{"formula": "Au2AgNiIn2", "sg": "C2", "xc": "r²SCAN", "formation enthalpy [eV atom⁻¹]": 0.0}
{"formula": "rhombohedral Mo2SSe2Te", "sg": "R3m", "case": "biaxial ε∥ = -2.4%, (0001) plane", "xc": "r2SCAN+D3(BJ)", "remark": "without LO-TO splitting", "highest phonon wavenumber at q = 0 (without LO–TO splitting) [cm^-1]": 442}
{"formula": "orthorhombic Ta3N5", "case": "biaxial ε∥ = +0.75%, (010) plane", "xc": "r²SCAN", "unit-cell parameter a [Å]": 3.901, "unit-cell parameter b [Å]": 10.20, "lattice parameter c [Å]": 10.38, "density [g/cm^3]": 9.863, "⟨dNN⟩ [Å]": 1.997, "distance from nitrogen to the closest atom in its first coordination shell [Å]": 1.945, "expt.": "Ta3N5 (Cmcm): a = 3.893, b = 10.264, c = 10.264 Å (diffraction, on the paper's own axes); unstrained Ta3N5 (Cmcm): density = 9.85 g/cm³"}
{"formula": "stannite-type Cu2HgSnSe4", "case": "+1.5% axial strain in the [110] direction", "xc": "r²SCAN", "unit-cell parameter a [Å]": 5.910, "lattice parameter c [Å]": 11.36, "density [g/cm^3]": 6.380, "⟨dNN⟩ [Å]": 2.477, "distance from mercury to the closest atom in its first coordination shell [Å]": 2.690, "distance from mercury to the furthest atom in its first coordination sphere [Å]": 2.693, "expt.": "unstrained Cu2HgSnSe4 (stannite, I-42m): density = 6.531 g/cm³ (300 K, X-ray); unstrained Cu2HgSnSe4 (tetragonal, I-42m): a = 5.818 Å"}
{"formula": "rhombohedral TaNb4", "sg": "R-3m", "case": "with the lattice vectors of TaMo4", "xc": "GGA-PBEsol", "remark": "without LO-TO splitting", "highest phonon wavenumber at q = 0 (without LO–TO splitting) [cm^-1]": 238}
{"formula": "orthorhombic V5Si", "sg": "Cmmm", "xc": "GGA-PBEsol", "formation enthalpy [eV atom⁻¹]": -0.3}
{"formula": "orthorhombic InAlGa2P4", "sg": "Amm2", "xc": "HSE06", "minimum optical phonon frequency ω_min at the Γ point (imaginary modes negative) [cm^-1]": 68.65}
{"formula": "tetragonal Rb2GeF4Br2", "sg": "I4/mmm", "case": "biaxial ε∥ = +0.75%, (100) plane", "xc": "r²SCAN", "remark": "without LO-TO splitting", "highest phonon wavenumber at q = 0 (without LO–TO splitting) [cm^-1]": 582}
{"formula": "tetragonal Pb4CdS3Se2", "sg": "I4mm", "case": "+2.25% (110) biaxial strain, out-of-plane dimension fixed", "xc": "MACE-MPA-0 (machine-learned potential)", "strain energy Es [meV per atom]": 8.806, "avg. in-plane stress (+ = tension) [GPa]": 2.030}
{"formula": "trigonal TiSi2C3", "sg": "P3m1", "xc": "GGA-PBEsol", "remark": "doubtful", "electron effective mass [mₑ]": 0.83}
{"formula": "LaCu2Ga3", "sg": "P6/mmm", "case": "+1.6% biaxial strain in the (10-10) plane", "xc": "r²SCAN", "remark": "without LO-TO splitting", "highest phonon wavenumber at q = 0 (without LO–TO splitting) [cm^-1]": 240}
{"formula": "rhombohedral LaPdAg2", "sg": "R3m", "case": "with the lattice vectors of LaPdCu2", "xc": "r²SCAN", "⟨dNN⟩ [Å]": 2.671, "mean distance between the Ag site and its first-shell neighbors [Å]": 2.777}
{"formula": "defect chalcopyrite CdAl2Se4", "sg": "I-4", "case": "on the lattice of MgAl2Se4", "xc": "GGA-PBEsol", "remark": "without LO-TO splitting", "highest phonon wavenumber at q = 0 (without LO–TO splitting) [cm^-1]": 373}
{"formula": "α-Ti", "sg": "P63/mmc", "case": "-0.8% axial strain in the [1-100] direction", "xc": "MACE-MPA-0 (machine-learned potential)", "strain energy Es [meV per atom]": 0.243, "σ_uniaxial (tensile > 0) [GPa]": -0.557}
{"formula": "tetragonal MgSc2SiO6", "sg": "I4/m", "xc": "GGA-PBEsol", "computed minimum direct band gap [eV]": 2.832}
{"formula": "AlSb", "case": "[110], [001] shear strain component = +2.25%", "xc": "optB88-vdW", "remark": "without LO-TO splitting", "highest phonon wavenumber at q = 0 (without LO–TO splitting) [cm^-1]": 310, "expt.": "unstrained AlSb (F-43m): highest zone-centre phonon = 319 cm⁻¹ (infrared reststrahlen reflectivity)"}
{"formula": "cubic ZnIr2S4", "sg": "Fd-3m", "xc": "PET-OMAD-S (machine-learned potential)", "remark": "without LO-TO splitting", "highest phonon wavenumber at q = 0 (without LO–TO splitting) [cm^-1]": 407}
{"formula": "HfAgIn", "sg": "P63/mmc", "xc": "r²SCAN", "mean density of states in a window of roughly ±0.2 eV centred on EF [states/eV per atom]": 0.684, "Drude ħω_p (rms average over x, y and z) [eV]": 4.856, "ħω_p,ab [eV]": 3.361, "c-axis unscreened plasma energy [eV]": 6.940, "⟨ρλ⟩ (orientational average) [10⁻¹⁶ Ω m²]": 10.79, "resistivity–mean free path product in the basal plane [10⁻¹⁶ Ω m²]": 21.52}
{"formula": "trigonal InMnGaF6", "sg": "P312", "xc": "PBEsol0", "net magnetic moment μ [Bohr magnetons per atom]": 0.6}
{"formula": "quartz-type GeO2", "xc": "GGA-PBEsol", "remark": "doubtful", "linear CTE α_avg (300 K) [10⁻⁶/K]": 9.068, "c-axis coefficient of thermal expansion (CTE) at 300 K [10⁻⁶/K]": 1.776, "expt.": "GeO2 (amorphous): linear thermal expansion coefficient = 6 10⁻⁶/K; GeO2 (tetragonal, P42/mnm): linear thermal expansion coefficient = 1.61 10⁻⁶/K (along c, 300 K)"}
{"formula": "MnCo5Pt2", "sg": "I4/mmm", "xc": "PBEsol+DMFT", "largest lasting magnetic moment of any d shell in the paramagnetic regime [μ_B]": 3.603, "max. instantaneous d moment [μ_B]": 3.760}
{"formula": "orthorhombic Cs2HgFBr3", "sg": "Immm", "xc": "GGA-PBEsol", "electron effective mass [mₑ]": 0.51}
{"formula": "rhombohedral Cs4BeAs2", "sg": "R-3m", "xc": "HSE06", "bulk modulus [GPa]": 13}
{"formula": "monoclinic MgPb3S4", "sg": "C2/m", "xc": "LDA", "remark": "doubtful: it includes the strain energy of another functional's geometry", "formation enthalpy [eV atom⁻¹]": -0.8}
{"formula": "monoclinic Si5GeP8", "sg": "Cc", "xc": "r²SCAN", "remark": "doubtful", "mean electronic dielectric constant ε∞": 11.97, "n∞ (orientational average)": 3.460}
{"formula": "rhombohedral SrIn2P2", "sg": "R-3m", "xc": "r²SCAN", "remark": "without LO-TO splitting", "highest phonon wavenumber at q = 0 (without LO–TO splitting) [cm^-1]": 279}
{"formula": "rhombohedral Li2NaInCl6", "sg": "R3", "xc": "r²SCAN", "minimum optical phonon frequency ω_min at the Γ point (imaginary modes negative) [cm^-1]": 88.67}
{"formula": "Hf2Ge", "sg": "I4/mcm", "xc": "LDA", "volume [Å^3/atom]": 18}
{"formula": "orthorhombic HfSiO4", "sg": "Pnc2", "case": "with the lattice vectors of SiGeO4", "xc": "r²SCAN", "computed energy band gap [eV]": 5.4, "expt.": "unstrained HfSiO4 (amorphous): band gap = 6.0 eV"}
{"formula": "Ba3MgZn2Cu6", "sg": "C2/m", "xc": "LDA", "volume [Å^3/atom]": 21}
{"formula": "tetragonal Mg8Cu2AlZn", "sg": "P422", "case": "+1% axial strain in the [001] direction", "xc": "MS-PBEl", "volume [Å^3/atom]": 19}
{"formula": "cubic HfAuIn", "sg": "F-43m", "xc": "r²SCAN", "remark": "doubtful: two programs disagree under PBEsol", "hole effective mass (harmonic mean over directions) [mₑ]": 0.512}